Computed values

tetragonal Ba3Tb2O5Cl2 in I4/mmm (+2.4% biaxial strain in the (110) plane) was studied in PBEsol, where its net spin moment equals 1.00 μB per atom. Within PBEsol, Ge2Si11C in Imm2 (+0.8% biaxial strain in the (100) plane) is found to have a density of states N(E) averaged over approximately EF ± 0.4 eV of 0.079 states/eV per atom, a ΔE vs. the undeformed cell of 1.479 meV atom⁻¹ and an average in-plane normal stress (+ tensile, − compressive) of 1.580 GPa. Within PBEsol, cubic TaW2Al in Fm-3m (on the lattice of TaW2Cu) is found to have a calculated band-gap energy of 0.00 eV. Within HSE06, trigonal Cu7Si2 in P-3m1 (at 12 GPa) is found to have a density of states N(E) averaged over approximately EF ± 0.2 eV of 0.173 states/eV per atom. Within PBEsol, CeCuHf2N4 in Cmcm (+2.4% biaxial strain in the (001) plane) is found to have a density of states N(E) averaged over approximately EF ± 0.4 eV of 0.934 states/eV per atom, a spin polarization ratio near the Fermi energy of 44.23 %, a highest spin magnetic moment among all atomic sites of 0.407 Bohr magnetons, a ΔE vs. the undeformed cell of 20.70 meV atom⁻¹ and an average in-plane normal stress (+ tensile, − compressive) of 10.97 GPa. Within HSE06+D3, trigonal TiPt2S3Se3 in P3m1 (+0.8% biaxial strain in the (0001) plane) is found to have a cell parameter a of 3.596 Å, a cell parameter along the c axis of 16.74 Å, a crystallographic density Dx of 6.832 g/cm3, an average nearest-neighbor distance of 2.440 Å, a minimum distance from Pt to its nearest neighbors of 2.397 Å and a longest center-to-vertex distance in the Pt coordination polyhedron of 2.463 Å. Within HSE06, hexagonal manganese disulfide in P63mc (-3.6% biaxial strain in the (0001) plane) is found to have a net spin moment of 1.00 μB per atom. Experimentally, Pt3Al (P4/mbm) has a formation enthalpy of -280 kJ/mol (quoted from the de Boer 1988 and Pretorius 1991 compilations). Within PBEsol, tetragonal Pt3Al in I4/mmm is found to have a formation energy of -0.58 eV/atom. hexagonal BaAg2Ga3 in P6/mmm was studied in HSE06, where its wavenumber of the lowest-lying optical phonon at the Brillouin zone centre (negative if imaginary) equals 59.42 cm⁻¹. tetragonal BaNi2As2 in I4/mmm was studied in r2SCAN, where its average volume per atom equals 20.1 Å³/atom. 2H-ScCuO2 (+2.4% shear strain between [1-100] and [11-20]) was studied in r2SCAN, where its ΔE vs. the undeformed cell equals 1.751 meV atom⁻¹ and its shear stress σs equals 1.815 GPa. Within HSE06, rhombohedral H4SnNCl3 in R3 is found to have a calculated band-gap energy of 2.72 eV.